* Cs4 S1 Te1 (space group R-3m, no. 166): PBEsol shear modulus (Hill average) 4.67 GPa, Young's modulus (Hill average) 12.53 GPa, elastic constant C11 18.09 GPa, elastic constant C12 10.23 GPa, elastic constant C13 10.61 GPa
* As1 Ir2 O8 P1 (space group Imm2, no. 44): MACE-MPA-0 (machine-learned potential) shear modulus (Hill average) 49.06 GPa, Young's modulus (Hill average) 133.9 GPa, highest zone-centre vibration of the computed cell 761.8 cm⁻¹, Poisson's ratio (Hill average) 0.365, longitudinal speed of sound in a polycrystal 5.282 km/s, transverse speed of sound in a polycrystal 2.435 km/s
* Hg3ZnS2Te2 (space group Pmm2): Stillinger-Weber (force field) shear modulus (Hill average) 18.06 GPa, Young's modulus (Hill average) 49.05 GPa, Poisson's ratio (Hill average) 0.358, longitudinal speed of sound in a polycrystal 3.324 km/s, transverse speed of sound in a polycrystal 1.562 km/s, elastic Debye temperature 173.1 K
* C1 N3 Nb2 Ti2 (space group Imm2, no. 44): PET-OMat-S (machine-learned potential) shear modulus (Hill average) 150.1 GPa, Young's modulus (Hill average) 379.6 GPa, Poisson's ratio (Hill average) 0.264, longitudinal speed of sound in a polycrystal 8.406 km/s, transverse speed of sound in a polycrystal 4.759 km/s, elastic Debye temperature 719.4 K
* Cd3 Pb1 Se2 Te2 (space group Amm2, no. 38): PET-MAD-S 1.6 (machine-learned potential) shear modulus (Hill average) 12.95 GPa, Young's modulus (Hill average) 34.53 GPa, Poisson's ratio (Hill average) 0.334, longitudinal speed of sound in a polycrystal 2.920 km/s, transverse speed of sound in a polycrystal 1.459 km/s, elastic Debye temperature 152.4 K
* Al3 As2 Ga3 P4 (space group P3m1, no. 156): PET-OMat-S (machine-learned potential) shear modulus (Hill average) 44.87 GPa, Young's modulus (Hill average) 111.7 GPa, elastic constant C11 140.0 GPa, elastic constant C12 43.50 GPa, elastic constant C13 34.41 GPa, elastic constant C33 150.5 GPa
* GeSn3O8 (space group C2/m): PET-OMAD-S (machine-learned potential) shear modulus (Hill average) 99.21 GPa, Young's modulus (Hill average) 253.9 GPa, Poisson's ratio (Hill average) 0.280, longitudinal speed of sound in a polycrystal 6.944 km/s, transverse speed of sound in a polycrystal 3.839 km/s, elastic Debye temperature 565.1 K
* Si7 Sn1 (space group Amm2, no. 38): PBEsol shear modulus (Hill average) 52.62 GPa, Young's modulus (Hill average) 130.4 GPa, Poisson's ratio (Hill average) 0.239, Vickers hardness (empirical estimate) 7.946 GPa, longitudinal speed of sound in a polycrystal 7.119 km/s, transverse speed of sound in a polycrystal 4.170 km/s
* O5 S1 Sr1 Ta2 (space group Cm, no. 8): PBEsol shear modulus (Hill average) 36.95 GPa, Young's modulus (Hill average) 96.36 GPa, highest zone-centre vibration of the computed cell 731.1 cm⁻¹, Poisson's ratio (Hill average) 0.304, longitudinal speed of sound in a polycrystal 4.445 km/s, transverse speed of sound in a polycrystal 2.360 km/s
* As4 In5 Sb1 (space group Imm2, no. 44): PET-OMAD-S (machine-learned potential) shear modulus (Hill average) 23.45 GPa, Young's modulus (Hill average) 60.81 GPa, Poisson's ratio (Hill average) 0.296, Vickers hardness (empirical estimate) 3.541 GPa, longitudinal speed of sound in a polycrystal 3.799 km/s, transverse speed of sound in a polycrystal 2.043 km/s
* Hg3ZnS3Te (space group Pm): PBEsol shear modulus (Hill average) 17.49 GPa, Young's modulus (Hill average) 47.60 GPa, Poisson's ratio (Hill average) 0.361, longitudinal speed of sound in a polycrystal 3.350 km/s, transverse speed of sound in a polycrystal 1.563 km/s, elastic Debye temperature 177.3 K
* Mg2 S1 Se3 Te1 Zn3 (space group Cm, no. 8): PBEsol shear modulus (Hill average) 21.32 GPa, Young's modulus (Hill average) 56.69 GPa, highest zone-centre vibration of the computed cell 336.8 cm⁻¹, energy of mixing from Mg2Zn3Se3Te2 and Mg2Zn3Se3S2 in the Cm structure 17.64 meV/atom, Poisson's ratio (Hill average) 0.330, longitudinal speed of sound in a polycrystal 4.363 km/s
* O8 Rb2 Se2 Sr1 (space group R-3m, no. 166): MACE-MPA-0 (machine-learned potential) shear modulus (Hill average) 9.69 GPa, Young's modulus (Hill average) 26.36 GPa, elastic constant C11 42.82 GPa, elastic constant C12 33.38 GPa, elastic constant C13 18.62 GPa, elastic constant C33 54.85 GPa
* SnSi7C8 (space group P-4m2): PBEsol shear modulus (Hill average) 165.2 GPa, Young's modulus (Hill average) 392.4 GPa, elastic constant C11 468.4 GPa, elastic constant C12 27.44 GPa, elastic constant C13 133.0 GPa
* Al5 P1 Sb4 (space group Imm2, no. 44): PET-MAD-S 1.6 (machine-learned potential) shear modulus (Hill average) 30.88 GPa, Young's modulus (Hill average) 78.04 GPa, Poisson's ratio (Hill average) 0.264, Vickers hardness (empirical estimate) 4.663 GPa, longitudinal speed of sound in a polycrystal 4.937 km/s, transverse speed of sound in a polycrystal 2.797 km/s
* C1 La2 N2 O2 (space group P-3m1, no. 164): SevenNet-0 (machine-learned potential) shear modulus (Hill average) 20.63 GPa, Young's modulus (Hill average) 57.94 GPa, elastic constant C11 145.3 GPa, elastic constant C12 75.02 GPa, elastic constant C13 76.10 GPa, elastic constant C33 166.9 GPa
* Bi1 Mg1 Rb1 (space group P4/nmm, no. 129): PET-OMat-S (machine-learned potential) shear modulus (Hill average) 11.57 GPa, Young's modulus (Hill average) 28.44 GPa, elastic constant C11 40.79 GPa, elastic constant C12 7.69 GPa, elastic constant C13 10.21 GPa, elastic constant C33 23.61 GPa
* Br3 Cl1 I8 (space group P1, no. 1): r²SCAN+D3(BJ) shear modulus (Hill average) 3.97 GPa, Young's modulus (Hill average) 10.36 GPa, highest zone-centre vibration of the computed cell 214.6 cm⁻¹, energy of mixing from I2Br and I2Cl in the C2 structure 0.503 meV/atom, Poisson's ratio (Hill average) 0.306
* Mn1 Ti2 V3 (space group R-3m, no. 166): PET-OMat-S (machine-learned potential) shear modulus (Hill average) 45.90 GPa, Young's modulus (Hill average) 125.5 GPa, elastic constant C11 208.5 GPa, elastic constant C12 122.0 GPa, elastic constant C13 126.3 GPa, elastic constant C33 250.9 GPa
* Br2 Cd1 Cs4 Hg1 (space group Amm2, no. 38): PET-MAD-S 1.6 (machine-learned potential) shear modulus (Hill average) 5.00 GPa, Young's modulus (Hill average) 12.39 GPa, highest zone-centre vibration of the computed cell 111.8 cm⁻¹, energy of mixing from Cs2HgBr and Cs2CdBr in the Cmcm structure -4.570 meV/atom, Poisson's ratio (Hill average) 0.239, longitudinal speed of sound in a polycrystal 1.889 km/s
* chalcopyrite silver gallium selenide (space group I-42d, no. 122): r2SCAN shear modulus (Hill average) 17.64 GPa, Young's modulus (Hill average) 48.06 GPa, elastic constant C11 77.73 GPa, elastic constant C12 49.95 GPa, elastic constant C13 50.40 GPa, elastic constant C33 67.76 GPa; vs lab value: C11 = 80.1 GPa (inelastic neutron scattering), C12 = 51.6 GPa (inelastic neutron scattering), C13 = 52.6 GPa (inelastic neutron scattering), C33 = 70.7 GPa (inelastic neutron scattering)
* Cr1 Ru1 Ti1 Zr1 (space group P4mm, no. 99): MACE-MPA-0 (machine-learned potential) shear modulus (Hill average) 55.00 GPa, Young's modulus (Hill average) 146.3 GPa, elastic constant C11 261.2 GPa, elastic constant C12 71.24 GPa, elastic constant C13 86.70 GPa, elastic constant C33 277.1 GPa
* Ba4 Cu1 Pt2 Sb4 Zn1 (space group Imm2, no. 44): MACE-MPA-0 (machine-learned potential) shear modulus (Hill average) 23.23 GPa, Young's modulus (Hill average) 59.18 GPa, highest zone-centre vibration of the computed cell 162.2 cm⁻¹, Poisson's ratio (Hill average) 0.274, longitudinal speed of sound in a polycrystal 3.247 km/s, transverse speed of sound in a polycrystal 1.811 km/s
* Cu1 In1 Sn1 (space group F-43m, no. 216): PET-OMat-S (machine-learned potential) shear modulus (Hill average) 18.84 GPa, Young's modulus (Hill average) 51.35 GPa, elastic constant C11 93.93 GPa, elastic constant C12 46.83 GPa, elastic constant C44 16.22 GPa, Poisson's ratio (Hill average) 0.363